According to r2SCAN, FeTe [I-4m2, #119] has a volume per atom of 28.1 Å³ per atom. In experiments on FeTe (P63/mmc), the volume is 17.67 Å³/atom (diffraction). At the r2SCAN+rVV10 level, BiSb2Se5 [C2/m, #12] shows a volume per atom of 28.1 Å³ per atom. According to r2SCAN+U+rVV10, Ni2PdSnO5 [P1, #1] has a volume per atom of 10.9 Å³ per atom. According to r2SCAN, Os2FeAl [P-3m1, #164] has a volume per atom of 13.6 Å³ per atom. According to r2SCAN, Mn3Si [I4/mmm, #139] has a volume per atom of 12.0 Å³ per atom. When Mn3Si (Fm-3m) is measured, the volume is 11.67 Å³/atom (diffraction). At the r2SCAN+rVV10 level, Pb2TiVO6 [I4mm, #107] shows a volume per atom of 12.9 Å³ per atom. According to r2SCAN, Ba3ZrO5 [P-4n2, #118] has a volume per atom of 18.1 Å³ per atom. According to r2SCAN, Cr2N [Pnnm, #58] has a volume per atom of 10.5 Å³ per atom. As measured, Cr2N (P-31m) has a volume of 9.97 Å³/atom (diffraction). According to r2SCAN+rVV10, ZnSnWSe5 [C2, #5] has a volume per atom of 24.4 Å³ per atom. According to r2SCAN, VMoCoAgZnSi [P1, #1] has a volume per atom of 13.3 Å³ per atom. At the r2SCAN level, Sc3NbO [Pm-3m] shows a volume per atom of 17.4 Å³ per atom. At the r2SCAN level, Pd3Ga2O6 [C2/m, #12] shows a volume per atom of 12.3 Å³ per atom. According to r2SCAN, YRhWO6 [P-31c] has a volume per atom of 11.6 Å³ per atom. According to r2SCAN+U, KSr2Ti2OsO9 [P4mm, #99] has a volume per atom of 12.0 Å³ per atom. At the r2SCAN+rVV10 level, SiBOF5 [P21/m, #11] shows a volume per atom of 12.8 Å³ per atom. At the r2SCAN level, Al4Ge3 [Amm2, #38] shows a volume per atom of 19.0 Å³ per atom. According to r2SCAN, MgAl2SiO6 [Cmcm, #63] has a volume per atom of 9.4 Å³ per atom. At the r2SCAN level, Be3N2 [Cmc21] shows a volume per atom of 10.4 Å³ per atom. In experiments on Be3N2 (Ia-3), the volume is 6.75 Å³/atom (diffraction). At the r2SCAN level, GaN [Pbam, #55] shows a volume per atom of 11.6 Å³ per atom. Experiment gives GaN (P63mc) a volume of 11.52 Å³/atom (diffraction). At the r2SCAN level, Zn3Sb2As4 [P21/c, #14] shows a volume per atom of 25.8 Å³ per atom. At the r2SCAN level, double perovskite Sr2CrOsO6 [R-3, #148] shows a volume per atom of 11.9 Å³ per atom. At the r2SCAN level, Ti2Nb3Fe10Sn5 [Imm2, #44] shows a volume per atom of 15.4 Å³ per atom. At the r2SCAN level, Mo6AgC [I4mm, #107] shows a volume per atom of 14.9 Å³ per atom. At the r2SCAN level, Zr3FeC [Cmcm, #63] shows a volume per atom of 17.2 Å³ per atom. At the r2SCAN level, ScNb2Pd [P4mm, #99] shows a volume per atom of 18.0 Å³ per atom. At the r2SCAN level, Fe6NiIr3 [R3m, #160] shows a volume per atom of 12.9 Å³ per atom. At the r2SCAN level, Zn3Sc2N4 [P63/mmc, #194] shows a volume per atom of 11.4 Å³ per atom. At the r2SCAN+U level, Cu3NiO6 [P21, #4] shows a volume per atom of 9.3 Å³ per atom. At the r2SCAN level, HfFeGa [P-62m, #189] shows a volume per atom of 16.1 Å³ per atom. According to r2SCAN, SrMgMo2N4 [P-3m1, #164] has a volume per atom of 10.9 Å³ per atom. According to r2SCAN+rVV10, Nb3P4 [C2/m, #12] has a volume per atom of 17.8 Å³ per atom. According to r2SCAN, LuFe4Si2 [Pnnm, #58] has a volume per atom of 13.7 Å³ per atom.